## germanium disulphide-II
DFT-PBEsol results
volume: 23.4 Å^3/atom
experimental value: volume 22.88 Å³/atom (diffraction)

## Ba2SrPbPt2O6 [Cm], biaxially strained by +1.6% in the (010) plane
DFT-PBEsol results
volume: 16.6 Å^3/atom

## NiAs-type baria [P63/mmc], biaxially strained by -3% in the (11-20) plane
DFT (r2SCAN) results
volume: 19.9 Å^3/atom

## K2LaBiSe4 [P2/m]
DFT-PBEsol results
θ_D from elastic constants: 211.1 K

## Ga5P4Sb [Imm2]
hybrid DFT (HSE06) results
a-axis lattice constant: 3.954 Å
cell length b: 19.80 Å
c lattice constant: 5.591 Å
ρ_calc: 4.510 g/cm^3
mean nearest-neighbor separation: 2.391 Å
d_min(Sb–first shell): 2.566 Å

## Au3SiF7 [Cm]
DFT (r2SCAN) results
calculated band-gap energy: 0.88 eV

## calcium pyroniobate [C2/m]
DFT-PBEsol results
average electronic part of the relative permittivity: 3.617
long-wavelength refractive index n_∞ averaged over polarisation directions: 1.902
experimental value: Ca2Nb2O7 (phase not stated): refractive index 2.16 (single crystal, middle principal value)

## TiZr2V [F-43m]
DFT-PBEsol results
lowest zone-center optical phonon frequency (negative if imaginary): 45.54 cm-1

## α-Ta2C [P-3m1], +3.6% shear strain between [11-20] and [1-100]
LDA (VWN) results
remark: doubtful
mean magnitude of the group velocity on the Fermi surface: 3.874 10⁵ m/s

## Y4S5Te [C2/m]
hybrid DFT (HSE06) results
calculated band-gap energy: 1.14 eV

## Cu2HgZrSe2Te2 [Fmm2]
hybrid DFT (HSE06) results
calculated band-gap energy: 0.98 eV

## Ni5AgSn2 [Amm2]
AM05 results
remark: doubtful: it includes the strain energy of another functional's geometry
formation enthalpy: -0.13 eV atom⁻¹

## BaYTe2 [P4/mmm]
DFT-PBEsol results
remark: without LO-TO splitting
maximum zone-center phonon frequency (no LO-TO splitting): 169 cm-1

## Fr2Na3I2Cl3 [Cm]
DFT-PBEsol results
ρ_calc: 4.081 g/cm^3
mean nearest-neighbor separation: 2.935 Å
a-axis lattice constant: 16.05 Å
cell length b: 4.682 Å
c lattice constant: 10.99 Å
lattice parameter β (conventional cell): 120.5 degrees

## HfPdGe [P63mc]
DFT-PBEsol results
formation enthalpy: -0.80 eV atom⁻¹

## Hf4ZnP [I422]
r2SCAN+D3(BJ) results
volume: 18.2 Å^3/atom